Computed values

Ga2AlP2As (Cm), (0 1 0) facet, d_slab = 7.8 Å by HSE06 => theoretical electronic band gap 1.9 eV
LuF3 (P-3m1), (11-20) surface, 7.7 Å film by PBE (remark: doubtful) => theoretical electronic band gap 6.3 eV
2H-SiC (P63mc), (10-10) surface, 10.7 Å film, hydrogen-capped by HSE06@PBE => theoretical electronic band gap 3.7 eV [measured: bulk SiC (2H, P63mc): band gap = 3.2 eV]
HfSnS4 (Imma) by HSE06@PBE => theoretical electronic band gap 1.2 eV
diamond (C), (1 1 1) facet, H-passivated thin film, t = 6.2 Å by PBE0@PBE => theoretical electronic band gap 4.3 eV [measured: bulk C (diamond, Fd-3m): band gap = 5.45 eV (298 K)]
Cs2Ga2Br3Cl3 (Fmm2), (1 1 0) facet, d_slab = 15.0 Å by PBEsol => theoretical electronic band gap 1.0 eV
Ge2SiN4 (P21/m) by HSE06@PBE => theoretical electronic band gap 4.4 eV
rock-salt KCl (Fm-3m) by HSE06@PBE => theoretical electronic band gap 6.3 eV [measured: band gap = 8.7 eV (single crystal, direct)]
MnFeNi (I4mm), (1 1 0) facet, d_slab = 3.4 Å by r2SCAN+rVV10 => theoretical electronic band gap 0.0 eV
Sb4TeS5, two-dimensional (2D) nanosheet by HSE06+D3(BJ) => theoretical electronic band gap 1.3 eV
wurtzite GaP (P63mc) by HSE06+D3(BJ) => theoretical electronic band gap 2.1 eV [measured: GaP (wurtzite, P63mc): band gap = 2.13 eV (nanostructure, 4 K)]
InAlSb2 (R3m), (11-20) facet, d_slab = 6.8 Å by HSE06@PBE => theoretical electronic band gap 0.6 eV
ZrTiO4 (I41/a) by GLLB-SC => theoretical electronic band gap 5.6 eV [measured: ZrTiO4 (alloy, Pbcn): band gap = 3.65 eV (diffuse reflectance at room temperature)]
TiO2(B), (0 0 1) facet, d_slab = 12.4 Å by HSE06 => theoretical electronic band gap 4.2 eV [measured: TiO2 (TiO2 (B), C2/m): band gap = 3.0 eV (n-type)]
CaF2 (Pmc21), (0 1 0) facet, d_slab = 4.2 Å by PBEsol => theoretical electronic band gap 5.9 eV [measured: bulk CaF2 (Fm-3m): band gap = 12.0 eV (298 K)]
ZrScHg6 (P-6m2) by r2SCAN+D3(BJ) => theoretical electronic band gap 0.0 eV
MgZnO2 (P-6m2), (11-20) facet, d_slab = 8.8 Å by LDA => theoretical electronic band gap 1.5 eV [measured: Mg0.5Zn0.5O (alloy): band gap = 4.5 eV (film)]
layered hexagonal AlN (P63/mmc), (11-20) facet, d_slab = 6.6 Å by RPBE => theoretical electronic band gap 2.1 eV [measured: bulk AlN (wurtzite, P63mc): band gap = 6.2 eV (298 K)]
Ge2Al2S5 (P-3m1), two-dimensional (2D) nanosheet, thickness 1 layer by r²SCAN (remark: doubtful: the gap is so narrow that the bands may be crossed or inverted) => theoretical electronic band gap 0.1 eV
MgCdCu2O4 (Pm) by r²SCAN => theoretical electronic band gap 0.0 eV
ZrOS (P3m1), two-dimensional (2D) nanosheet, number of layers: 2 by HSE06@PBE => theoretical electronic band gap 1.3 eV
ScAlN2 (I41/amd) by PBEsol => theoretical electronic band gap 0.9 eV
chlorargyrite (AgCl) by r²SCAN => theoretical electronic band gap 1.4 eV [measured: band gap = 3.25 eV (NaCl structure, indirect, at low temperature)]
ZnSnAs2 (P3m1), (11-20) facet, d_slab = 8.4 Å by HSEsol => theoretical electronic band gap 1.0 eV [measured: bulk ZnSnAs2 (I-42d): band gap = 0.59 eV (single crystal)]
B6P (R-3m), (0001) facet, d_slab = 7.9 Å by HSE06 => theoretical electronic band gap 2.2 eV [measured: bulk B6P (R-3m): band gap = 3.3 eV (300 K, indirect)]
ZnCdHg10Te12 (P1) by rev-vdW-DF2 => theoretical electronic band gap 0.3 eV
AlAs (Pa-3), (001) surface, 3.5 Å film by LDA => theoretical electronic band gap 1.8 eV [measured: bulk AlAs (F-43m): band gap = 2.2 eV (0 K)]
body-centered tetragonal ZnO, (1 1 0) facet, d_slab = 13.7 Å by HSE06@PBE => theoretical electronic band gap 2.7 eV [measured: bulk ZnO (hexagonal): band gap = 3.3 eV (4 K, direct)]
Sb8Te7S5, two-dimensional (2D) nanosheet by r²SCAN => theoretical electronic band gap 1.0 eV
Al5GaAs6 (P31m), (10-10) facet, d_slab = 18.2 Å by HSE06@PBE => theoretical electronic band gap 1.9 eV
α-GeSe (Pnma), two-dimensional (2D) nanosheet, number of layers: 3 by optB88-vdW => theoretical electronic band gap 0.9 eV [measured: GeSe (Pnma): band gap = 1.26 eV (nanostructure, 4 layers, diffuse reflectance)]
CaMoS2Cl (I-4m2), (100) surface, 7.6 Å film by PBE => theoretical electronic band gap 0.2 eV